{"formula": "(010) InSb surface", "sg": "No. 59", "case": "film 14.6 angstroms in thickness", "xc": "LDA", "density of states within about 0.2 eV of the Fermi energy [states/eV per atom]": 0.468}
{"formula": "AlN", "sg": "No. 166", "case": "neutral Al vacancy, +0.8% biaxial (111) strain, 32-atom supercell, N-rich conditions", "xc": "r2SCAN", "remark": "doubtful: it includes the strain energy of another functional's geometry", "E_form [eV]": 5.45}
{"formula": "Si2GeN4", "sg": "P21/m", "case": "neutral N vacancy (site 2 of 4), 28-atom cell, from the pure elements", "xc": "PBEsol", "remark": "doubtful: it includes the strain energy of another functional's geometry", "E_form [eV]": 4.64}
{"formula": "(001) perovskite LaRhO₃ surface", "case": "film 8.1 angstroms in thickness", "xc": "PBEsol", "surface formation energy [J/m^2]": 1.45}
{"formula": "In4GaAs2Sb3", "sg": "Cm", "case": "neutral In vacancy (next to 1 As and 3 Sb), 30-atom cell, from the pure elements", "xc": "PBEsol", "E_form [eV]": 1.78}
{"formula": "6H-PbI₂", "sg": "No. 156", "case": "2D sheet, 1-layer slab", "xc": "HSE06@PBE", "computed E_gap [eV]": 3.26, "experiment": "PbI2 (R-3m): band gap 2.98 eV (film, 1 layer, scanning tunnelling spectroscopy)"}
{"formula": "BiSbAs₂O₁₀", "sg": "No. 2", "xc": "PBEsol", "remark": "doubtful", "harmonic mean of the directional hole effective masses [m₀]": 2.892}
{"formula": "PtSeTe", "sg": "No. 156", "xc": "r2SCAN", "computed E_gap [eV]": 0.00}
{"formula": "(11-20) FePd surface", "sg": "No. 166", "case": "film 8.1 angstroms in thickness", "xc": "MEAM (force field)", "surface formation energy [J/m^2]": 2.02}
{"formula": "TiGeO₄", "sg": "No. 65", "case": "neutral O vacancy (next to 2 Ge and 1 Ti), supercell size: 24 atoms, reference: pure elements", "xc": "PBEsol", "E_form [eV]": 4.35}
{"formula": "(001) rock-salt ScBi surface", "sg": "No. 225", "case": "film 8.9 angstroms in thickness", "xc": "PBEsol", "surface formation energy [J/m^2]": 0.60}
{"formula": "AlSb", "xc": "PBE", "a-axis length [Å]": 6.218, "ρ_calc [g/cm³]": 4.109, "average nearest-neighbor distance [Å]": 2.693, "minimum nearest-neighbour distance [Å]": 2.693, "experiment": "a = 6.136 Å (zincblende, 298 K), density 4.218 g/cm³ (sphalerite)"}
{"formula": "perovskite MgGeO3", "sg": "Pnma", "case": "(100) surface, 5.1 Å film", "xc": "PBEsol", "IP [eV]": 6.20}
{"formula": "WTiTe₃Se", "case": "2D sheet", "xc": "PBE", "density of states within about 0.4 eV of the Fermi energy [states/eV per atom]": 0.629, "E_mix (reference: WTiTe₄ and WTiSe₄ sheets of the same type) [meV per atom]": -14.03}
{"formula": "Nb₃Rh", "sg": "No. 223", "case": "neutral Rh vacancy, 32 atoms/cell", "xc": "LDA", "density of states within about 0.4 eV of the Fermi energy [states/eV per atom]": 1.005}
{"formula": "ZnWO₄", "sg": "No. 13", "case": "Cu incorporated on the Zn sublattice, sublattice concentration 1/4", "xc": "PBE", "M_tot per cell [Bohr magnetons]": 0.999, "highest spin magnetic moment among all atomic sites [Bohr magnetons]": 0.617}
{"formula": "(11-20) hexagonal-diamond Ge surface", "sg": "No. 194", "case": "film thickness: 6.1 Å, termination: H", "xc": "HSE06", "computed Eg (direct) [eV]": 2.981}
{"formula": "SnGe₅C₆", "sg": "No. 8", "xc": "r2SCAN", "mean Ge–neighbor distance (4 nearest neighbors) [Å]": 1.997}
{"formula": "SnGe", "sg": "R-3m", "case": "Ga substituting for Sn, 1 in 14", "xc": "PBE", "remark": "doubtful: it includes the strain energy of another functional's geometry", "substitutional energy [eV]": 0.10}
{"formula": "(001) rock-salt SnTe surface", "case": "film 19.2 angstroms in thickness", "xc": "PBEsol", "remark": "doubtful: it includes the strain energy of another functional's geometry", "surface formation energy [J/m^2]": 0.21}
{"formula": "Ga3Al2As5", "sg": "R3m", "case": "Sn substituting for As (site 2 of 5), 6.67% Sn", "xc": "PBE", "computed E_gap (HOMO-LUMO) [eV]": 0.000}
{"formula": "MnPSe₃", "case": "2D sheet", "xc": "PBEsol", "E_vac − EF [eV]": 4.78}
{"formula": "(11-20) CdSiN₂ surface", "sg": "No. 160", "case": "film 7.8 angstroms in thickness", "xc": "PBEsol", "average nearest-neighbor distance [Å]": 1.819, "slab thickness d between the centres of the outermost atoms [Å]": 7.271, "minimum nearest-neighbour distance [Å]": 1.642}
{"formula": "Al₃GaP₂As₂", "sg": "No. 6", "xc": "r2SCAN", "remark": "doubtful: it includes the strain energy of another functional's geometry", "E_mix (ref. Al₂PAs and Ga₂PAs, both Pmn21) [meV per atom]": -2.482}